[r2SCAN meta-GGA] MnCr2Se4 (C2/m): V/N = 20.5 Å^3/atom
[r2SCAN meta-GGA] Zr2CN (R-3m, rhombohedral): V/N = 12.6 Å^3/atom
[HSE06 hybrid DFT] Cu2ZnGeTe2S2 (C2, monoclinic): V/N = 23.0 Å^3/atom
[r2SCAN meta-GGA] cesium mercury scandium telluride CsHgScTe3 (Cmcm, orthorhombic): V/N = 36.1 Å^3/atom
[r2SCAN meta-GGA] barium palladium sulfide BaPd2S4 (P21/m, monoclinic): V/N = 22.5 Å^3/atom
[HSE06 hybrid DFT] AgBO2 (Cc): V/N = 15.7 Å^3/atom
[r²SCAN+D4] SbTe2Se6 (C2/m, monoclinic): V/N = 27.6 Å^3/atom
[r²SCAN+rVV10] TbNbO4 (terbium niobate) (P2/c, monoclinic): V/N = 12.2 Å^3/atom [experiment: TbNbO4 (C2/c): volume = 12.99 Å³/atom (296 K, diffraction)]